Calculated properties

Formula  Space group  Case  Theory  Remark  Result  measured
YScInN3 (yttrium scandium indium nitride)  Imm2  (010) face, 9.5 Å film  PBEsol  -  IP 3.8 eV  -
ordered WSe0.5Te1.5  C2/m  isolated sheet, 1 layer  rev-vdW-DF2  -  mean nearest-neighbour distance 2.641 angstrom; thickness between the outermost atoms 3.720 angstrom; unit-cell parameter a 3.474 angstrom; unit-cell edge length b 6.009 angstrom  -
ordered Hf0.5Ti0.5O2(010) surface  P2_12_12  7.6 Å film  vdW-DF-cx  -  IP 6.3 eV  -
Ta5AuS  F-43m  neutral Au vacancy, 28-atom cell  PBE  -  average outward movement of the atoms coordinating the defect site -0.023 angstrom; max. displacement of host atoms 0.159 angstrom  -
CdCl2 (cadmium chloride)  P-4m2  -  LDA  -  calculated widest band gap in the vicinity of the Fermi level 2.551 eV; calculated ε(lowest unoccupied) − ε(highest occupied) 2.551 eV  CdCl2 (phase not stated): band gap = 6.7 eV (35 K, approximate, onset of interband transition above exciton peak, reflectance)
GeAsSe  Pnna  isolated sheet, 1 layer  PBE+D3(BJ)  -  calculated lowest direct bandgap 1.925 eV  -
ordered Sn0.5Ge0.25Si0.25(11-20) surface  R3m  8.5 Å film, hydrogen-capped  AM05  doubtful: it includes the strain energy of another functional's geometry  surface energy referenced to the bulk and molecular H2 0.052 J m-2  -
Sr-Ag compound SrAg2  Imma  (110) face, 4.1 Å film  AM05  -  density of states within about 0.2 eV of the Fermi energy 0.289 states/eV per atom  -
InSb3SeTe5  Pm  isolated sheet, 1 layer  optB88-vdW  doubtful  IP 5.1 eV  -
W3MoS8  P-6m2  -  optB88-vdW  -  calculated widest band gap in the vicinity of the Fermi level 0.846 eV; calculated ε(lowest unoccupied) − ε(highest occupied) 0.846 eV  Mo0.25W0.75S2 (alloy, P63/mmc): band gap = 2.27 eV (1 layer, 300 K, scanning tunnelling spectroscopy)
ordered MoTe0.5Se1.5  -  isolated sheet  revPBE  -  calculated bandgap energy 0.0 eV  -
rock-salt TiN(001) surface  Fm-3m  6.4 Å film  RPBE  -  density of states within about 0.2 eV of the Fermi energy 0.414 states/eV per atom  -